Calculated properties

Calculations on RbBa$_{2}$GaSe$_{4}$ [Pnma, #62] with r²SCAN yield a V/N of 32.0 Å³/atom.
With r²SCAN, we obtain for Co$_{3}$Al$_{2}$Ge$_{2}$ [R$\bar{3}$m, #166] a V/N of 12.6 Å³/atom.
Calculations on Hf$_{3}$S [Cmcm, #63] with r²SCAN yield a V/N of 18.7 Å³/atom.
With r²SCAN, we obtain for TiCuB [Cmcm, #63] a V/N of 10.8 Å³/atom.
Calculations on MoSi$_{2}$ (molybdenum disilicide) [P6$_{3}$/mmc, #194] with r2SCAN+D4 yield a V/N of 15.3 Å³/atom. Measurements on MoSi2 (I4/mmm) find a volume of 13.42 Å³/atom (diffraction).
With r2SCAN+rVV10, we obtain for ordered CsSn$_{0.5}$Ge$_{0.5}$Te$_{2}$ [P2$_{1}$/c, #14] a V/N of 40.3 Å³/atom.
With PBEsol, we obtain for Zn$_{5}$Ga [P$\bar{6}$2m, #189] a V/N of 14.8 Å³/atom.
Calculations on rocksalt barium telluride [Fm$\bar{3}$m, #225] with r2SCAN+rVV10 yield a V/N of 43.2 Å³/atom. Experimentally, it has a volume of 42.62 Å³/atom (diffraction).
Calculations on CuAlTe$_{2}$ (copper aluminum telluride) [R3m, #160] with r2SCAN+rVV10 yield a V/N of 26.2 Å³/atom.
With r²SCAN, we obtain for SrCu9Al4 [I4/mcm] a V/N of 14.4 Å³/atom.
Calculations on CaBe$_{2}$Sb$_{2}$ [C2/m, #12] with HSE06 yield a V/N of 22.0 Å³/atom.
With r²SCAN, we obtain for GeO$_{2}$ (germanium oxide) [P$\bar{3}$1m, #162] a V/N of 9.1 Å³/atom. Experiment gives GeO2 (P42/mnm) a volume of 9.21 Å³/atom (diffraction).
With r²SCAN, we obtain for Zr$_{5}$Al$_{3}$ [P$\bar{3}$m1, #164] a V/N of 20.3 Å³/atom.
Calculations on Ti$_{2}$GeO$_{6}$ [I4$_{1}$/amd, #141] with r2SCAN+rVV10 yield a V/N of 11.1 Å³/atom.
With r²SCAN, we obtain for CeCmO4 [P4/nmm] a V/N of 13.3 Å³/atom.
Calculations on SnW$_{3}$O$_{9}$ [P6/mmm, #191] with r²SCAN yield a V/N of 13.8 Å³/atom.
With r²SCAN, we obtain for Y$_{2}$Co$_{2}$C$_{3}$ [P$\bar{4}$m2, #115] a V/N of 13.8 Å³/atom.
Calculations on ordered MgIn$_{2}$Se$_{1.5}$S$_{2.5}$ [P3m1, #156] with r2SCAN+rVV10 yield a V/N of 24.8 Å³/atom.
Calculations on ordered Hg$_{0.25}$Cd$_{0.5}$Zn$_{0.25}$Sb [Pc, #7] with r²SCAN yield a V/N of 28.2 Å³/atom.
With r²SCAN, we obtain for TiNi$_{8}$Ga$_{3}$ [P2/m, #10] a V/N of 11.5 Å³/atom.
Calculations on Mg2Mo3O8 [R3m] with r²SCAN yield a V/N of 11.3 Å³/atom. As measured, Mg2Mo3O8 (P63mc) has a volume of 10.93 Å³/atom (293 K, diffraction).
Calculations on Ag2NiPdO4 [P2/m] with r2SCAN+U yield a V/N of 12.5 Å³/atom.
With HSE06, we obtain for TiO2 [Pbcn] a V/N of 10.2 Å³/atom. In experiments on TiO2 (P42/mnm), the volume is 10.41 Å³/atom (diffraction).
With r2SCAN+rVV10, we obtain for InSb$_{2}$S$_{4}$Cl [C2/m, #12] a V/N of 30.8 Å³/atom.